Q: What does revPBE+D3(BJ) give for ZnPb3O4 in P4mm ([100] axis strained uniaxially by -0.5%)?
A: The volume is 18.0 Å³/atom.

Task: estimate the GGA-PBE result for Cr2AlB2 MAB phase (+1% (100) biaxial strain).
Answer: density of states within about 0.2 eV of the Fermi level 0.491 states/eV per atom

Task: estimate the r2SCAN+D3(BJ) result for orthorhombic SiP2 in Pbam.
Answer: volume 20.3 Å³/atom
Measurements on SiP2 (Pa-3) find a volume of 15.28 Å³/atom (diffraction).

Q: What does SevenNet-0 (machine-learned potential) give for ordered In0.5AlGa0.5S3 in Cm (remark: doubtful: it relaxed to a cell whose proportions differ from the given one's by over 8%)?
A: The shear modulus (Hill average) is 11.66 GPa, the Young's modulus (Hill average) is 29.20 GPa, the Poisson's ratio (Hill average) is 0.252, the longitudinal speed of sound in a polycrystal is 3.408 km/s, the transverse speed of sound in a polycrystal is 1.961 km/s and the elastic Debye temperature is 226.1 K.

Q: What does PBE+SOC give for a 2D sheet of titanium diselenide (TiSe2) (fixed GeSe2 cell)?
A: The work function is 5.33 eV.

Q: What does r²SCAN give for CaGaSnH in P3m1?
A: The lowest optical phonon at the zone centre (negative if imaginary) is 126.3 cm⁻¹.

Q: What does WC give for a 2D sheet of iron selenide (FeSe) (under an in-plane biaxial strain of +0.5%) (remark: doubtful)?
A: The density of states within about 0.2 eV of the Fermi level is 0.686 states/eV per atom.

Task: estimate the GGA-PBEsol result for HgSnSeTe in P4/mmm (fixed PbSnSeTe cell).
Answer: density of states within about 0.2 eV of the Fermi level 0.399 states/eV per atom and mean Fermi velocity 5.637 10⁵ m/s

Q: What does LDA give for SnNiPF in P4/mmm (at p = 12 GPa)?
A: The volume is 14.2 Å³/atom.

Q: What does SCAN give for Ag2InTaO5 in P4mm (at p = 10 GPa)?
A: The density of states within about 0.2 eV of the Fermi level is 0.029 states/eV per atom.

Q: What does GGA-PBE give for La2CoZrO6 in P4/mmm (remark: doubtful: it includes the strain energy of another functional's geometry)?
A: The formation energy is -2.82 eV/atom.

Q: What does non-SCC DFTB (tight binding) give for alpha-quartz silica (+1% (0001) biaxial strain)?
A: The lowest optical phonon at the zone centre (negative if imaginary) is 104.4 cm⁻¹.